Task: estimate the DFT-r2SCAN result for Cs₂IrCl₄Br₂ (101) in I4/mmm, no. 139 (t_film = 11.9 Å).
Answer: largest single-site spin moment (m_max) 0.612 μ_B

Q: What does HLE16 give for Lu substituting for Sr in Sr2AlNbO6 in Fm-3m (1 in 8)?
A: The largest single-site spin moment (m_max) is 0.326 μ_B.

Q: What does DFT-r2SCAN give for MgCr₂Te₄ in Fd-3m, no. 227?
A: The largest single-site spin moment (m_max) is 3.312 μ_B.

Q: What does TASK give for the point defect Bi_Te in K₃TeH in Pm-3m, no. 221 (on 1 of 8 sublattice sites) (remark: doubtful: differences from other cells or methods may come from unequal k-meshes, smearings or other settings)?
A: The largest single-site spin moment (m_max) is 0.353 μ_B.

Task: estimate the r²SCAN+D3(BJ)-ATM result for the point defect Vac_N (q = 0) (4-fold site) in Li₄Sr₃Ge₂N₆ in C2/m, no. 12 (45-atom simulation cell) (remark: doubtful: the result may have an error that comes from the set-up or the analysis).
Answer: largest single-site spin moment (m_max) 0.062 μ_B

Task: estimate the DFT-r2SCAN result for the point defect Vac_O (q = 0) (site 2 of 8) in HfTiSi₂O₈ in Cm, no. 8 (36-atom simulation cell) (remark: doubtful).
Answer: largest single-site spin moment (m_max) 0.362 μ_B

Task: estimate the mTASK result for YMn3Al4O12 in Im-3 (remark: not the ground state).
Answer: largest single-site spin moment (m_max) 3.958 μ_B

Q: What does DFT (LDA) give for Mg₂CrCo₃S₈ in R-3m, no. 166 (remark: not the ground state)?
A: The largest single-site spin moment (m_max) is 2.743 μ_B.

Q: What does r²SCAN+rVV10 give for TlCdCrCl6 in P312?
A: The largest single-site spin moment (m_max) is 2.826 μ_B.

Q: What does mBEEF give for Cs2InCrI6 in Fm-3m (remark: not the ground state)?
A: The largest single-site spin moment (m_max) is 3.299 μ_B.

Task: estimate the DFT-PBEsol result for Fe substituting for Sn in A15 Nb3Sn in Pm-3n (1 in 8) (remark: doubtful).
Answer: largest single-site spin moment (m_max) 0.537 μ_B

Q: What does HISS give for BaCoO₃ (010) in Cmcm, no. 63 (t_film = 9.6 Å)?
A: The largest single-site spin moment (m_max) is 2.201 μ_B.

Task: estimate the DFT (LDA) result for an atomically thin sheet of CuGeO₃ in C2/m, no. 12 (2 layers thick) (remark: not the ground state; doubtful: the run may have ended in a false, metastable or unconverged electronic or spin state).
Answer: largest single-site spin moment (m_max) 0.000 μ_B

Q: What does DFT-r2SCAN give for Al substituting for Nb in fergusonite LaNbO4 in C2/c (1 in 4) (remark: doubtful)?
A: The largest single-site spin moment (m_max) is 0.645 μ_B.

Task: estimate the DFT-PBEsol result for TiVO₄ (010) in Imm2, no. 44 (t_film = 9.4 Å).
Answer: largest single-site spin moment (m_max) 0.926 μ_B

Q: What does DFT-PBEsol give for the point defect Vac_F (q = 0) in NbGaF₆ in P312, no. 149 (24-atom simulation cell) (remark: doubtful: differences from other cells or methods may come from unequal k-meshes, smearings or other settings)?
A: The largest single-site spin moment (m_max) is 0.486 μ_B.

Q: What does DFT (LDA) give for the (11-20) surface of PbMn2Cl6 in P-31m (9.7 Å film)?
A: The largest single-site spin moment (m_max) is 4.777 μ_B.

Q: What does HISS give for an atomically thin sheet of CrSCl in P3m1, no. 156 (3 layers thick)?
A: The largest single-site spin moment (m_max) is 3.049 μ_B.

Task: estimate the DFT-HSE06 result for CsCr5Se8 in C2/m.
Answer: largest single-site spin moment (m_max) 3.230 μ_B

Task: estimate the HSE06+D3(BJ) result for PdCuBr₆ in C2/m, no. 12.
Answer: largest single-site spin moment (m_max) 0.564 μ_B

Q: What does r²SCAN+rVV10 give for a sheet of CaMnCl4 in P2/m (1 layer)?
A: The largest single-site spin moment (m_max) is 4.579 μ_B.

Task: estimate the MGGAC result for PrAsTe in Pnma, no. 62.
Answer: largest single-site spin moment (m_max) 1.899 μ_B

Q: What does optB88-vdW give for LiLa₂RuO₆ in C2/m, no. 12 (remark: not the ground state)?
A: The largest single-site spin moment (m_max) is 1.800 μ_B.
In the lab, LiLa2RuO6 (P21/c) shows an ordered moment of 2.2 μB (powder, for Ru, neutron diffraction).

Task: estimate the DFT-r2SCAN result for Ba2CaFeSe6 in C2/m.
Answer: largest single-site spin moment (m_max) 3.290 μ_B

Q: What does AM05 give for Ba₃Hf₂MnO₉ in P-3m1, no. 164?
A: The largest single-site spin moment (m_max) is 2.582 μ_B.

Q: What does DFT-HSE06 give for K₂NaCrH₆ (110) in Fm-3m, no. 225 (t_film = 5.7 Å)?
A: The largest single-site spin moment (m_max) is 3.020 μ_B.

Task: estimate the optPBE-vdW result for the (11-20) surface of LaCoPoO6 in P312 (10.4 Å film).
Answer: largest single-site spin moment (m_max) 1.137 μ_B

Task: estimate the DFT-r2SCAN result for MnFeSnF₆ in C2, no. 5.
Answer: largest single-site spin moment (m_max) 4.402 μ_B

Q: What does LDA+U give for an atomically thin sheet of NiBi₂F₈ in C2/m, no. 12 (1-layer) (remark: not the ground state)?
A: The largest single-site spin moment (m_max) is 1.794 μ_B.

Q: What does r²SCAN+rVV10 give for ScInCrF₆ in C2, no. 5?
A: The largest single-site spin moment (m_max) is 3.308 μ_B.

Q: What does HISS give for the point defect Ti_V in Ba₂V₂O₅ in P4/mmm, no. 123 (on 1 of 8 sublattice sites)?
A: The largest single-site spin moment (m_max) is 1.763 μ_B.

Q: What does DFT-PBEsol give for Sm₂MnNiO₆ in P2₁/c, no. 14?
A: The largest single-site spin moment (m_max) is 5.020 μ_B.